First-principles data

Within r2SCAN, chalcopyrite CuGaS2 (I-42d) (+1.5% biaxial strain in the (001) plane) (remark: without LO-TO splitting) is found to have an ω_max(Γ) of 353 cm^-1. In experiments on unstrained CuGaS2 (chalcopyrite, I-42d), the highest zone-centre phonon is 372 cm⁻¹ (Raman spectroscopy).
Within PET-MAD-S 1.6 (machine-learned potential), AuInSe2 (R3m) (remark: without LO-TO splitting) is found to have an ω_max(Γ) of 162 cm^-1.
Within SevenNet-l3i5+D3(BJ) (machine-learned potential), As2Se3 (arsenic(III) selenide) (P-3m1) (+2.4% biaxial strain in the (0001) plane) (remark: without LO-TO splitting) is found to have an ω_max(Γ) of 253 cm^-1.
Within r2SCAN, SrRu2GeAs (I4mm) (+2% biaxial strain in the (001) plane) (remark: without LO-TO splitting) is found to have an ω_max(Γ) of 264 cm^-1.